* ScAl₂N₃ [P6₃mc, #186], mercury substituting for scandium, 1/6 substitution: DFT (r2SCAN) (remark: doubtful: it includes the strain energy of another functional's geometry) substitution energy 7.22 eV
* (010)-oriented RbTlTe surface [Pnma], t_film = 7.7 Å: r2SCAN+D3(BJ) ionization potential 3.97 eV
* rhodium(III) fluoride [R-3c], v_Rh⁰, calculated in a cell of 32 atoms: DFT-PBEsol mean outward shift of the defect site's first shell of neighbours 0.084 Å, largest shift of a host atom 0.127 Å
* Ba2AlSb [Amm2], (010) surface, 10.5 Å film: PET-OMat-S (machine-learned potential) surface energy 0.45 J/m²
* Sn3Si5 [P1], Si_Sn⁰ (next to 1 Si and 3 Sn), calculated in a cell of 32 atoms: DFT-PBEsol density of states within about 0.4 eV of the Fermi level 0.148 states/eV per atom
* Hf3ZrN4 [Pm-3m]: DFT-PBEsol volume 11.5 Å³ per atom
* Sn2SSe3 [P2/m]: PBE+D3(BJ) lattice constant a 6.571 Å, lattice constant b 3.799 Å, lattice constant c 11.96 Å, density 5.635 g/cm³, mean distance to the nearest neighbour 2.684 Å, β of the conventional cell 90.06 °
* Sb2AsS2 [C2/m], Sb_As⁰, 30-site supercell, all Δμ = 0 relative to the elemental phases: optB88-vdW (remark: doubtful: it includes the strain energy of another functional's geometry) defect formation energy 0.20 eV
* HfTa3O8 [C2/m]: DFT-PBE (remark: doubtful: it includes the strain energy of another functional's geometry) energy of formation -2.72 eV per atom
* Sn3S4Se2, two-dimensional (2D) nanosheet: hybrid DFT (HSE06) (remark: doubtful) electron affinity 4.75 eV
* WMoS4 [Pm]: HSE06@PBE calculated band gap 1.34 eV [lab value: WMoS4 (alloy, P63/mmc): band gap 1.4 eV (photoluminescence at ambient conditions)]
* (11-20)-oriented InGa4As5 surface [R3m], t_film = 6.2 Å: MACE-MPA-0 (machine-learned potential) surface energy 0.53 J/m²
* Si2CGe [Cm]: DFT-PBEsol density of states within about 0.2 eV of the Fermi level 0.127 states/eV per atom
* GeSi2O6 [C2], Bi_Ge, 1/4 substitution: DFT-PBEsol lattice constant a 8.943 Å, lattice constant b 4.888 Å, lattice constant c 5.559 Å, mean distance from the doped site to its 4 nearest neighbours 2.088 Å, change in volume per atom 3.493 %
* TiNbSiGe [Cm], Sc_Ti, 1/8 substitution: DFT (r2SCAN) density of states within about 0.4 eV of the Fermi level 0.438 states/eV per atom
* HfSnS2Se2 [P3m1], V substituting for Sn, 1 in 4: hybrid DFT (HSE06) calculated widest gap near the Fermi level 0.399 eV, calculated gap between filled and empty levels 0.000 eV
* (11-20)-oriented Ga2AlP2Sb surface [P3m1], t_film = 4.1 Å: DFT-PBE electron affinity 3.67 eV
* (010)-oriented titanium(IV) oxide surface [Pnma], t_film = 7.5 Å: Buckingham (force field) (remark: doubtful) surface energy 0.89 J/m² [lab value: TiO2 (rutile, P42/mnm): mean surface energy 2.2 J/m² (calorimetry)]
* Ba2NaAgCu2O4 [P-1]: DFT-PBE bulk modulus 42 GPa
* (11-20)-oriented CuBi surface [P63/mmc], t_film = 8.7 Å: DFT-PBEsol surface energy 0.70 J/m²
* HfZrGe2O8 [I-4], Zr_Ge⁰ (site 2 of 2), 24-site supercell, all Δμ = 0 relative to the elemental phases: DFT (r2SCAN) (remark: doubtful: it includes the strain energy of another functional's geometry) defect formation energy -4.93 eV
* RuAl2 [P4/mmm], v_Ru⁰, supercell of 24 atoms, under ruthenium-rich conditions: DFT-PBEsol defect formation energy 1.95 eV
* MgCdI4 [C2/m]: r2SCAN+D4 mean electron mass 0.52 electron masses
* InGaAlP3 [P3m1], Zn_Ga (site 1 of 2), 1/6 substitution: DFT-PBEsol substitution energy 0.94 eV